Computed values

compound	symmetry	case	theory	volume [Å³ per atom]	observed
zinc sulphide (ZnS)	#87	-	HSE06	24	ZnS (10-layer polytype, P63mc): volume 19.76 Å³/atom (diffraction)
NaInAsH	#186	-	HSE06	22	-
ordered Cd0.5Mg0.5S0.5Te0.5	#119	-	r²SCAN	23	-
TiSiO4	Pmmm	-3% biaxial strain in the (001) plane	rigid-ion Morse (force field)	9	-
BaCu3Si	#129	-	PBEsol	18	-
In4NAs3	#25	ε_biax = -0.75% in the (001) plane	SevenNet-0 (machine-learned potential)	26	-
Ni2CuIn4	#166	-	SevenNet-0 (machine-learned potential)	19	-
ordered CdS0.5Te0.5	#26	-	HSE06	30	-